Calculated properties

Formula, Symmetry, experiment, Theory, Remark, Net magnetic moment [μB per atom]
Cu2Mg22MnO28, "C2/m, no. 12", -, r2SCAN+U, the magnetic order is undecided, 0.0
Ta2Re2C2N, "P63/mmc, no. 194", -, r²SCAN, -, 0.0
Li9MoN5, "I-4, no. 82", -, r²SCAN, -, 0.0
CsPd15S2, "P-3, no. 147", -, r²SCAN, the magnetic order is undecided, 0.1
CrB-type manganese monoboride, -, "saturation moment per atom = 0.77 μB (10 K, vibrating-sample magnetometry)", PBEsol, -, 0.8
SnGeO2F4, "P21/c, no. 14", -, r2SCAN+rVV10, -, 0.0
Au5Zn, "C2/m, no. 12", -, LDA, -, 0.0
BaSr3Mg8N8, "P2/m, no. 10", -, r2SCAN+rVV10, -, 0.0